First-principles data

[rev-vdW-DF2] LiGeBiSe3 (#156): atomic volume = 24.4 Å^3/atom
[r2SCAN+rVV10] Mo4HfSiN2 (#187): atomic volume = 13.6 Å^3/atom
[HSE06] stannite-type Cu2HgSiTe4: atomic volume = 28.2 Å^3/atom
[MACE-MPA-0+D3(BJ) (machine-learned potential)] C4H4FN3O (P21/c): atomic volume = 10.0 Å^3/atom; vs experiment: volume = 9.46 Å³/atom (150 K, diffraction)
[PBEsol] Pb5Ge2Sn3 (#44): atomic volume = 35.4 Å^3/atom
[SevenNet-l3i5 (machine-learned potential)] Zr3ScS4 (Pm-3m): atomic volume = 18.0 Å^3/atom
[PET-OMAD-S+D3(BJ) (machine-learned potential)] CS14 (#166): atomic volume = 22.6 Å^3/atom; vs experiment: volume = 25.30 Å³/atom (diffraction)
[r2SCAN] UNi4In (#216) (remark: doubtful): atomic volume = 14.3 Å^3/atom
[PBEsol] Ca4Au4AlCd (#47): atomic volume = 23.3 Å^3/atom
[GFN1-xTB (tight binding)] TiSnPt2S8 (#12): atomic volume = 19.0 Å^3/atom
[HSE06] CdPb4S4Se (#160): atomic volume = 25.7 Å^3/atom
[PBEsol] Ta6WMo (#139), -0.5% biaxial strain in the (110) plane: atomic volume = 17.0 Å^3/atom
[HSE06] LaInH6 (#166): atomic volume = 10.9 Å^3/atom
[r2SCAN] Mg2Zn4SSe5 (Cm): atomic volume = 23.3 Å^3/atom
[HSE06] LiMgPtSb (#216): atomic volume = 16.9 Å^3/atom
[r2SCAN] Zn7Cu (#69): atomic volume = 13.7 Å^3/atom
[r2SCAN] VRhCoIr (#47), -0.8% biaxial strain in the (001) plane: atomic volume = 12.6 Å^3/atom
[PET-OMat-S (machine-learned potential)] LaYAl2 (#225): atomic volume = 25.4 Å^3/atom
[GFN1-xTB (tight binding)] Sn2Ge2Si3 (#160): atomic volume = 25.5 Å^3/atom
[r2SCAN] CsK2I3 (#164): atomic volume = 49.0 Å^3/atom
[PET-OMAD-S (machine-learned potential)] RbTlAu2I4 (I222): atomic volume = 37.8 Å^3/atom
[r2SCAN] Ta5Cr4 (#139): atomic volume = 15.1 Å^3/atom
[PET-OMat-S (machine-learned potential)] Ga6AsP5 (C222), +1.6% uniaxial strain along [010]: atomic volume = 21.5 Å^3/atom
[PBEsol] LaYO2Te (#107), -1.6% biaxial strain in the (001) plane: atomic volume = 19.7 Å^3/atom